Simulation summary

B2 CuPd [Pm-3m, No. 221] ((001) biaxial strain, ε = -2%) was studied in MEAM (force field), where its V/N equals 12.7 A^3/atom. As measured, unstrained CuPd (Pm-3m) has a volume of 13.34 Å³/atom (diffraction).
ZrGeTe4 [Cmc2_1, No. 36] was studied in GGA-PBE, where its V/N equals 32.1 A^3/atom. In the lab, it shows a volume of 29.04 Å³/atom (150 K, diffraction).